Task: estimate the hybrid DFT (HSE06) result for CrFI2 (Immm).
Answer: largest atomic spin magnetic moment 3.073 Bohr magnetons

Q: What does PET-OMAD-S (machine-learned potential) give for tetragonal Na2Zn2AsP (P-4m2)?
A: The formation enthalpy is -0.23 eV per atom.

Task: estimate the SevenNet-0 (machine-learned potential) result for monoclinic Rb2PdPtO4 (C2) (chemically ordered, C2).
Answer: incompressibility 30 GPa

Q: What does HSE12s+SOC give for tetragonal SrPt2AlGe (P4/nmm)?
A: The calculated energy gap is 0.00 eV.

Q: What does DFT-LDA give for trigonal V2Ru (P-3m1)?
A: The DOS near EF (about ±0.2 eV) is 0.763 states/eV per atom and the avg. Fermi velocity vF is 4.282 10⁵ m/s.

Task: estimate the HISS result for tetragonal Co3Ag3Sn2 (P-4m2).
Answer: calculated energy gap 0.00 eV

Q: What does SevenNet-0 (machine-learned potential) give for CoPt2Cu (P4/mmm)?
A: The volume is 13.8 Å3/atom.

Task: estimate the rev-vdW-DF2 result for tetragonal In5H9 (I4mm).
Answer: formation enthalpy 0.42 eV per atom

Q: What does DFT (PBEsol) give for rhombohedral ZnAl4As4S (R3m) (biaxially strained by -2.4% in the (0001) plane)?
A: The volume is 21.4 Å3/atom.

Q: What does WC give for LuAu2 (P6/mmm)?
A: The DOS near EF (about ±0.2 eV) is 0.621 states/eV per atom and the avg. Fermi velocity vF is 5.950 10⁵ m/s.

Q: What does PET-MAD-S 1.6 (machine-learned potential) give for trigonal Sc3As2Se (P-3m1)?
A: The formation enthalpy is -1.71 eV per atom.

Q: What does PET-OMat-S (machine-learned potential) give for tetragonal Na2MnSiSe4 (P-4)?
A: The formation enthalpy is -0.75 eV per atom.

Task: estimate the MGGAC result for hexagonal LaNiGe (P63/mmc).
Answer: DOS near EF (about ±0.2 eV) 0.999 states/eV per atom

Task: estimate the DFT (r2SCAN) result for tetragonal Mn3B (I-42m).
Answer: volume 9.1 Å3/atom

Q: What does hybrid DFT (HSE06) give for rhombohedral BaBi2HfO6 (R3)?
A: The volume is 16.4 Å3/atom.

Experiment gives unstrained GdMnSi (P4/nmm) a = 4.009, c = 7.183 Å (powder X-ray diffraction).
Task: estimate the DFT (PBEsol) result for GdMnSi (P4/nmm) (+1% biaxial strain in the (100) plane).
Answer: unit-cell parameter c 7.126 Å, density 7.341 g/cm³, nearest-neighbor distance averaged over all atoms 2.567 Å, shortest Si nearest-neighbour distance 2.391 Å, longest Si–neighbour distance in the first coordination sphere 2.403 Å and strain along the (100) plane normal -0.945 %

Q: What does DFT-LDA give for cubic KBa2O6I (Fm-3m)?
A: The calculated energy gap is 2.42 eV.

Task: estimate the HSE12s result for orthorhombic Sn3GaN (Cmcm).
Answer: volume 20.9 Å3/atom

Task: estimate the MACE-MPA-0 (machine-learned potential) result for rhombohedral Cd2Zn3S3Te2 (R3m) (remark: without LO-TO splitting).
Answer: highest phonon wavenumber at q = 0 (without LO–TO splitting) 273 cm-1

Task: estimate the DFT (r2SCAN) result for orthorhombic MnAu2Al (Pmmm).
Answer: formation enthalpy -0.36 eV per atom

As measured, RbAuCl4 (C2/c) has a volume of 29.33 Å³/atom (diffraction).
Task: estimate the DFT (PBEsol) result for monoclinic rubidium tetrachloroaurate(III) (P21/c).
Answer: volume 30.0 Å3/atom

Task: estimate the DFT (r2SCAN) result for a 2D sheet of vanadium tribromide.
Answer: magnetic moment per atom 0.50 μ_B/atom

Q: What does DFT (r2SCAN) give for CaSeO3 (P21/c) (remark: doubtful)?
A: The directional harmonic mean hole mass ⟨1/mh*⟩⁻¹ is 3.646 m₀.

Task: estimate the mBEEF result for cubic Bi2Mo2O7 (Fd-3m).
Answer: magnetic moment per atom 0.36 μ_B/atom

Task: estimate the DFT (PBEsol) result for antiperovskite Ca3SnO (uniaxially strained by +1.5% along [111], zero transverse strain).
Answer: energy difference ΔE with respect to the unstrained lattice 1.842 meV atom⁻¹ and uniaxial stress (tension positive) 1.911 GPa

Q: What does DFT (r2SCAN) give for rhombohedral PdPbI6 (R-3m) (remark: doubtful: the k-mesh, or the interpolation on it, may be too coarse)?
A: The DOS near EF (about ±0.2 eV) is 0.411 states/eV per atom.

Q: What does DFT (PBEsol) give for Ca2Ir4ZnSi3 (P-4m2)?
A: The softest optical mode frequency at q = 0 (negative if unstable) is 60.24 cm-1.

Task: estimate the DFT (r2SCAN) result for orthorhombic ScCu3O6 (Cmmm) (uniaxial strain ∥ [010]: -1%).
Answer: DOS near EF (about ±0.2 eV) 0.654 states/eV per atom, energy difference ΔE with respect to the unstrained lattice 0.889 meV atom⁻¹ and uniaxial stress (tension positive) -2.579 GPa

Q: What does PET-OMat-S (machine-learned potential) give for orthorhombic Ti3WAlCo (Amm2)?
A: The softest optical mode frequency at q = 0 (negative if unstable) is 99.04 cm-1.

Task: estimate the DFT (PBEsol) result for monoclinic copper zinc tin sulfide (C2) (remark: doubtful: the gap is so narrow that the bands may be crossed or inverted).
Answer: calculated energy gap 0.14 eV

Task: estimate the DFT (r2SCAN) result for Ti4N2O5 (I4cm).
Answer: volume 9.7 Å3/atom

Experiment gives KSrCO3F (P-6m2) a size of the birefringence of 0.1049 (at 1064 nm, refractive indices measured at five wavelengths).
Q: What does DFT (PBEsol) give for KSrCO3F (P-6m2)?
A: The softest optical mode frequency at q = 0 (negative if unstable) is 60.14 cm-1, the mean high-frequency relative permittivity is 2.373, the n_avg (long-wavelength limit, mean over directions) is 1.540 and the extraordinary minus ordinary refractive index is -0.122.